{"compound": "TiTaWMo", "space_group": "Pmmm", "method": "DFT-HSE06", "bulk modulus [GPa]": 223}
{"compound": "Al₂YSc₂N₅", "space_group": "R3m", "method": "DFT-PBEsol", "bulk modulus [GPa]": 212}
{"compound": "Mg2GeO4", "space_group": "Imma", "experimental value": "Mg2GeO4 (Pnma): bulk modulus 120 GPa (Brillouin spectroscopy)", "method": "DFT-PBEsol", "bulk modulus [GPa]": 152}
{"compound": "AlIn₂NSb₂", "space_group": "P3m1", "method": "PET-OMat-S (machine-learned potential)", "bulk modulus [GPa]": 47}
{"compound": "CdHgZn2Te4", "space_group": "P-4m2", "method": "SevenNet-l3i5 (machine-learned potential)", "bulk modulus [GPa]": 39}
{"compound": "BeCd2O3", "space_group": "Imm2", "method": "MACE-MPA-0+D3(BJ) (machine-learned potential)", "bulk modulus [GPa]": 124}
{"compound": "RhLaF₆", "space_group": "R3̄", "method": "SevenNet-0 (machine-learned potential)", "bulk modulus [GPa]": 14}
{"compound": "Al₃Sr₂Ge", "space_group": "R3̄m", "method": "MACE-MPA-0 (machine-learned potential)", "bulk modulus [GPa]": 47}
{"compound": "Mo₃Zr₃N₄", "space_group": "R32", "method": "PET-OMAD-S (machine-learned potential)", "bulk modulus [GPa]": 239}
{"compound": "ordered Sc₀.₄In₀.₂Al₀.₄N", "space_group": "R3̄m", "method": "PET-MAD-S 1.6 (machine-learned potential)", "bulk modulus [GPa]": 221}
{"compound": "MgPd3Au2", "space_group": "P-3m1", "method": "DFT-PBEsol", "bulk modulus [GPa]": 160}
{"compound": "CaMg2Sb2", "space_group": "P-3m1", "method": "DFT-PBEsol", "bulk modulus [GPa]": 43}
{"compound": "Zn₃PtSc₃Si₂", "space_group": "P6̄2m", "method": "PET-MAD-S 1.6 (machine-learned potential)", "bulk modulus [GPa]": 101}
{"compound": "PtRuAl2", "space_group": "Fm-3m", "method": "DFT-PBEsol", "bulk modulus [GPa]": 220}
{"compound": "ordered W₀.₅Mo₀.₅Pt₂", "space_group": "P4/mmm", "method": "DFT-PBEsol", "bulk modulus [GPa]": 291}
{"compound": "SnGaHf₄N₂", "space_group": "P6̄m2", "method": "DFT-PBEsol", "bulk modulus [GPa]": 168}
{"compound": "Al₄CuIr₂Ru", "space_group": "P4mm", "method": "PET-OMat-S (machine-learned potential)", "bulk modulus [GPa]": 187}
{"compound": "NbTiC₂", "space_group": "P6̄m2", "method": "PET-OMAD-S (machine-learned potential)", "bulk modulus [GPa]": 212}
{"compound": "Al6P3AsSb2", "space_group": "P3m1", "method": "DFT-PBEsol", "bulk modulus [GPa]": 70}
{"compound": "RhYTe", "space_group": "F4̄3m", "method": "DFT (LDA)", "bulk modulus [GPa]": 118}
{"compound": "ordered Hg₀.₈Mg₀.₂S₀.₈Te₀.₂", "space_group": "Imm2", "method": "DFT-PBEsol", "bulk modulus [GPa]": 55}
{"compound": "ordered LiBS₀.₅TeSe₀.₅", "space_group": "C2", "method": "DFT-PBEsol", "bulk modulus [GPa]": 50}
{"compound": "InB2AlP4", "space_group": "Pm", "method": "PET-OMat-S (machine-learned potential)", "bulk modulus [GPa]": 91}
{"compound": "MgZnSe2", "space_group": "I-42d", "method": "DFT-PBEsol", "bulk modulus [GPa]": 56}